compound  symmetry  system  functional  remark  result  measured
SnSi11  Cm, no. 8  at 6 GPa  r2SCAN  -  volume 21.5 Å³ per atom  -
cubic lithium sulfide  -  -2% biaxial strain in the (001) plane  AM05  -  volume 15.0 Å³ per atom  unstrained Li2S (Fm-3m): volume 15.62 Å³/atom (diffraction)
Se5S  P1, no. 1  -2% uniaxial strain along [001]  r2SCAN+D3(BJ)  -  energy relative to the unstrained cell 0.846 meV/atom; uniaxial stress, positive in tension -0.469 GPa  -
Ti3PtSi4  Pm  -  PBEsol  -  volume 14.5 Å³ per atom  -
Mo3W  P2/m, no. 10  +1.5% biaxial strain in the (001) plane  PBEsol  -  volume 15.7 Å³ per atom  -
CsBiO2  R-3m  -  PBE+D3(BJ)  without LO-TO splitting  highest zone-center phonon frequency 372 cm⁻¹  -
In2Al8P5Sb5  Cm  +1.5% uniaxial strain along [010]  r2SCAN  -  theoretical band gap 0.83 eV  -
TlNaSb2Te4  C2/m, no. 12  -  PBEsol  -  volume 31.7 Å³ per atom  -
Mo4S7Se  Pm, no. 6  -1.5% biaxial strain in the (001) plane  PBE+D3(BJ)  -  theoretical band gap 0.79 eV  -
IrRu  P-6m2, no. 187  on the lattice of LiIr  PBEsol  -  mean distance to the nearest neighbour 2.638 Å; mean distance from the Ru site to its 12 nearest neighbours 2.649 Å  -
Nb3TaCN3  Pmm2  on the lattice of Nb3VCN3  r2SCAN  -  mean distance to the nearest neighbour 2.166 Å; mean distance from the Ta site to its 6 nearest neighbours 2.175 Å  -
Al2CoRu  I4/mmm, no. 139  -  PW91  -  density of states within about 0.2 eV of the Fermi level 0.536 states/eV per atom  -
Mn2Co3Ni3  Pmm2  -  PBE  doubtful: it includes the strain energy of another functional's geometry  formation energy 0.04 eV per atom  -
Ga2In2P2SbAs  Cm, no. 8  -  r2SCAN  -  theoretical band gap 0.17 eV  -
Zn2Cd3MgTe6  P3m1, no. 156  -  PET-OMat-S (machine-learned potential)  -  formation energy -0.52 eV per atom  -
Ni3Sb2PCl  C2, no. 5  -1% uniaxial strain along [001]  PBEsol  -  theoretical band gap 0.00 eV  -
AlGaInAs3  P3m1, no. 156  -  PET-MAD-S 1.6 (machine-learned potential)  -  volume 24.7 Å³ per atom  -
Nb2LiNaO6  R3, no. 146  +3.6% biaxial strain in the (0001) plane  PBEsol  -  lattice constant a 5.528 Å; lattice constant c 13.57 Å; density 4.326 g/cm³; mean distance to the nearest neighbour 1.972 Å; shortest distance from Nb to its first shell of neighbours 1.886 Å; longest distance from Nb to its first shell of neighbours 2.132 Å  -
GaSc2N3  P-3m1, no. 164  -0.5% biaxial strain in the (0001) plane  PBEsol  -  energy relative to the unstrained cell 0.980 meV/atom; mean in-plane stress, positive in tension -2.565 GPa  -
InAg  P-6m2, no. 187  +1% uniaxial strain along [11-20]  SevenNet-0 (machine-learned potential)  -  volume 21.6 Å³ per atom  -
TaHf2C3  I4/mmm, no. 139  -  PET-MAD-S 1.6 (machine-learned potential)  -  bulk modulus 233 GPa  -
HgCdTe2  P-4m2, no. 115  +2% uniaxial strain along [100]  PET-MAD-S 1.6 (machine-learned potential)  without LO-TO splitting  highest zone-center phonon frequency 143 cm⁻¹  -
Bi2Pt3  P-3m1, no. 164  -  PBE  -  density 14.56 g/cm³; lattice constant c 6.479 Å; mean distance from the Pt site to its first shell of neighbours 2.960 Å  -
rock-salt calcium oxide  -  -  r2SCAN  -  formation energy -3.25 eV per atom  formation enthalpy -635.09 kJ/mol, or -3.2911 eV/atom